At the r2SCAN level, TaSb2 in P-1 shows an average volume per atom of 22.8 Å3/atom.

According to r2SCAN, LaRu2Ga2C in P4/mmm has a density of states N(E) averaged over approximately EF ± 0.2 eV of 0.550 states/eV per atom.

According to EAM (force field), CoNi5 in Cmmm (remark: without LO-TO splitting) has a highest phonon wavenumber at q = 0 (without LO–TO splitting) of 319 cm^-1.

At the MACE-MPA-0 (machine-learned potential) level, BaCaTi2O6 in R3 shows a bulk modulus of 117 GPa.

At the r2SCANh level, Ga2AlB3N2P4 in Cm (+1.5% biaxial strain parallel to (001), zero out-of-plane strain) shows a theoretical electronic band gap of 0.98 eV.

At the TM level, L12 TiAl3 in Pm-3m (+4.5% shear strain between [110] and [001]) shows a density of states N(E) averaged over approximately EF ± 0.2 eV of 0.580 states/eV per atom, a mean magnitude of the group velocity on the Fermi surface of 5.089 10⁵ m/s, an energy difference ΔE with respect to the unstrained lattice of 9.164 meV/atom and a shear stress component of 4.234 GPa.

At the PBEsol level, LaCuGa2Al in Imm2 shows a frequency of the lowest Γ-point optical mode (negative values denote imaginary frequencies) of 86.62 cm^-1, a dimensionless electron–phonon coupling λel-ph of 0.283 and an electron mean free path at room temperature of 12.88 nm.

At the PBEsol+DMFT level, VSeBr in P2_1/m (external pressure of 2 GPa) shows a maximum dynamically screened moment of a d shell in the paramagnetic state of 1.897 μ_B and a max. d-shell μ_inst of 2.404 μ_B.

At the r2SCAN level, Hf3ZrCN3 in I4mm shows a phonon contribution to the basal-plane electrical resistivity at room temperature of 11.64 micro-ohm cm, a ρc (phonon-limited, 300 K) of 24.72 micro-ohm cm, a dimensionless electron–phonon coupling λel-ph of 0.536 and an electron mean free path at room temperature of 7.673 nm.

At the PBEsol level, NbRhGe in F-43m shows an elastic constant C44 of 92.65 GPa, an isotropic Poisson ratio (VRH) of 0.327, a vL (polycrystal) of 5.825 km s⁻¹, an aggregate shear-wave velocity VS of 2.951 km s⁻¹ and an elastic Debye temperature θD of 381.9 K.

In the lab, unstrained HO (P41212) shows a volume of 8.24 Å³/atom (diffraction). At the r2SCAN+D3(BJ) level, solid hydrogen peroxide (HO) in P41212 (+1.6% biaxial strain in the (110) plane) shows an average volume per atom of 7.6 Å3/atom.

At the PBEsol level, wurtzite BeS in P6_3mc shows a G_VRH of 64.96 GPa, a VRH Young's modulus of 159.2 GPa, an elastic constant C11 of 190.0 GPa, an elastic constant C12 of 57.04 GPa, an elastic constant C13 of 39.06 GPa and an elastic constant C33 of 220.1 GPa.

At the PBEsol level, Ba2Sb2O7 in Imma (remark: without LO-TO splitting) shows a highest phonon wavenumber at q = 0 (without LO–TO splitting) of 706 cm^-1.

According to r2SCAN+D3(BJ), Ba2Ca2IBr7 in Cm (fixed Sr2Ca2IBr7 cell) has a frequency of the lowest Γ-point optical mode (negative values denote imaginary frequencies) of 17.63 cm^-1.

At the PBEsol+U level, Be2CdZnTe4 in P3m1 shows an elastic constant C13 of 28.42 GPa, an elastic constant C33 of 115.6 GPa, an elastic constant C44 of 19.35 GPa, an isotropic Poisson ratio (VRH) of 0.292, a vL (polycrystal) of 3.865 km s⁻¹ and an aggregate shear-wave velocity VS of 2.095 km s⁻¹.

According to SevenNet-l3i5 (machine-learned potential), La2Fe2Al2C in C2/m (+0.8% biaxial strain parallel to (001)) has a frequency of the lowest Γ-point optical mode (negative values denote imaginary frequencies) of 90.79 cm^-1.